First-principles data

1. ordered Mg$_{0.5}$Cd$_{0.5}$S (P$\bar{4}$m2), Al-for-Mg substitution (Al$_\text{Mg}$), 1/8 substitution: optPBE-vdW calculated maximum gap around the Fermi energy 1.705 eV, calculated occupied-unoccupied gap 0.000 eV
2. Ca$_5$P$_3$H (P6$_3$/mcm), neutral Ca-site vacancy (V$_\text{Ca}$) (14-fold site), 36-atom host supercell: HSE06 calculated maximum gap around the Fermi energy 1.369 eV
3. Rb2CN2 (C2/m), Si substituting for C, 1 in 7: HSE06 calculated maximum gap around the Fermi energy 2.910 eV, calculated occupied-unoccupied gap 2.910 eV
4. ordered PdTeSe$_{0.5}$S$_{0.5}$ (P2$_1$), neutral S-site vacancy (V$_\text{S}$), 24-atom host supercell: HSE06 calculated maximum gap around the Fermi energy 0.524 eV, calculated occupied-unoccupied gap 0.524 eV
5. wolframite-type MoNiO$_4$, Cu-for-Mo substitution (Cu$_\text{Mo}$), 1/4 substitution: HISS (remark: not the ground state) calculated maximum gap around the Fermi energy 1.153 eV, calculated occupied-unoccupied gap 1.153 eV, total spin moment per cell 5 μB, highest spin magnetic moment among all atomic sites 1.326 μB [measured: undoped MoNiO4 (P2/c): band gap = 1.7 eV (polycrystal, 295 K, optical reflectance edge)]
6. 4H-ZnS (P63mc): DD-RSH-CAM calculated maximum gap around the Fermi energy 4.034 eV, calculated occupied-unoccupied gap 4.034 eV [measured: band gap = 3.85 eV (4H)]
7. B-Gd$_2$O$_3$, Sc-for-Gd substitution (Sc$_\text{Gd}$) (site 1 of 3), dopant: Sc, 8.33%: DD-RSH-CAM calculated maximum gap around the Fermi energy 6.170 eV, calculated occupied-unoccupied gap 6.170 eV, total spin moment per cell 77 μB, highest spin magnetic moment among all atomic sites 6.986 μB [measured: Gd2O3 (C2/m): optical gap = 5.1 eV (roughly, at an unstated temperature, by electron energy-loss spectroscopy, on a thinned polycrystal)]
8. ordered Mg$_{0.75}$Zn$_{0.25}$O (Cm), Au-for-Mg substitution (Au$_\text{Mg}$) (site 1 of 3), 1/12 substitution: MS0 calculated maximum gap around the Fermi energy 1.123 eV, calculated occupied-unoccupied gap 0.144 eV
9. triclinic PtCl2Br2 (P-1), Te_{Br}, site fraction 1/14: HISS (remark: doubtful) calculated maximum gap around the Fermi energy 1.735 eV
10. Zr3WN6 (Cmc21), V substituting for W, 1 in 4: HSE06 calculated maximum gap around the Fermi energy 2.331 eV, calculated occupied-unoccupied gap 0.000 eV
11. RbMgBiCl6 (P312): r2SCAN calculated maximum gap around the Fermi energy 4.403 eV, calculated occupied-unoccupied gap 4.403 eV
12. HgSbTeI (Cm), Ga-for-Hg substitution (Ga$_\text{Hg}$), 1/6 substitution: HSE06 calculated maximum gap around the Fermi energy 0.433 eV, calculated occupied-unoccupied gap 0.000 eV
13. sodium plutonium oxide Na$_5$PuO$_6$ (C2/m), S-for-O substitution (S$_\text{O}$) (site 1 of 2), 1/18 substitution: B3PW91 calculated maximum gap around the Fermi energy 2.891 eV, calculated occupied-unoccupied gap 2.891 eV, total spin moment per cell 3 μB, highest spin magnetic moment among all atomic sites 1.595 μB
14. strontium tin oxide SrSnO$_3$ (Imma): HSE06 calculated maximum gap around the Fermi energy 3.549 eV, calculated occupied-unoccupied gap 3.549 eV [measured: SrSnO3 (orthorhombic perovskite, Pnma): band gap = 4.27 eV (indirect)]
15. calcium tin telluride Ca$_4$SnTe$_5$ (I4/mmm), Sr-for-Ca substitution (Sr$_\text{Ca}$) (site 1 of 2), dopant: Sr, 12.5%: HSE06 (remark: doubtful: differences from other cells or methods may come from unequal k-meshes, smearings or other settings) calculated maximum gap around the Fermi energy 1.180 eV, calculated occupied-unoccupied gap 1.180 eV
16. CoSO4 (Pnma), P substituting for O (3-fold site), 1 in 32: PBE0 (remark: not the ground state) calculated maximum gap around the Fermi energy 3.531 eV, calculated occupied-unoccupied gap 3.531 eV, total spin moment per cell 21 μB, highest spin magnetic moment among all atomic sites 2.702 μB
17. LaLiC$_2$O$_6$ (C2/c), Cl-for-O substitution (Cl$_\text{O}$) (site 3 of 3), 1/24 substitution: SOGGA (remark: doubtful) calculated maximum gap around the Fermi energy 1.897 eV
18. Al$_3$BP$_2$As$_2$ (Pmm2), Se-for-P substitution (Se$_\text{P}$) (next to 4 Al), 1/18 substitution: r2SCAN calculated maximum gap around the Fermi energy 0.989 eV, calculated occupied-unoccupied gap 0.000 eV
19. Pb3Hf2TiO9 (P3m1), Nb substituting for Hf (site 1 of 2), 1 in 4: DD-r²SCANH calculated maximum gap around the Fermi energy 3.337 eV, calculated occupied-unoccupied gap 0.000 eV, total spin moment per cell 1 μB, highest spin magnetic moment among all atomic sites 0.440 μB
20. scandium bismuth selenide ScBiSe$_3$ (R3m), Ti-for-Sc substitution (Ti$_\text{Sc}$), dopant: Ti, 25%: DSH (remark: doubtful: the run may have ended in a false, metastable or unconverged electronic or spin state) calculated maximum gap around the Fermi energy 0.650 eV, calculated occupied-unoccupied gap 0.000 eV
21. SnZrS$_3$Se (C2/m): HSE06 calculated maximum gap around the Fermi energy 0.753 eV, calculated occupied-unoccupied gap 0.753 eV
22. CsRbLa2O4 (P-6m2), Hf substituting for La, 1 in 8: r2SCAN calculated maximum gap around the Fermi energy 3.416 eV, calculated occupied-unoccupied gap 0.000 eV
23. ordered MoSe$_{0.75}$Te$_{1.25}$ (Pm), Bi-for-Se substitution (Bi$_\text{Se}$) (site 3 of 3), 1/6 substitution: optB88-vdW calculated maximum gap around the Fermi energy 0.734 eV, calculated occupied-unoccupied gap 0.000 eV
24. ordered In$_{0.5}$Ga$_{0.5}$S$_{0.125}$Se$_{0.875}$ (Cm): HSE06+D3(BJ) calculated maximum gap around the Fermi energy 1.174 eV, calculated occupied-unoccupied gap 1.174 eV